First-principles data

* titanite-type CaGe$_{2}$O$_{5}$ [C2/c, No. 15], [010] axis strained uniaxially by -1%: HSE06 calculated E$_{g}$ 4.70 eV
* CsRbBr2 [P4/mmm], on the lattice of CsRbCl2: PBEsol calculated E$_{g}$ 4.71 eV
* ScIn$_{3}$O$_{6}$ [R3, No. 146]: PBEsol calculated E$_{g}$ 2.14 eV
* Mg$_{2}$PtO$_{4}$ [Pbam, No. 55]: PBEsol calculated E$_{g}$ 1.79 eV
* Sr$_{2}$CuZn [R3m, No. 160]: optPBE-vdW calculated E$_{g}$ 0.00 eV
* NaLuSe$_{2}$ [R-3m, No. 166]: HSE06 calculated E$_{g}$ 2.79 eV
* CrAl$_{3}$ [I4/mmm, No. 139]: rSCAN calculated E$_{g}$ 0.00 eV
* chalcopyrite CuBS$_{2}$, ε = +1% along [110], all other strain components zero: HISS calculated E$_{g}$ 3.23 eV [observed: unstrained CuBS2 (I-42d): band gap = 3.61 eV (powder, UV-Vis diffuse reflectance)]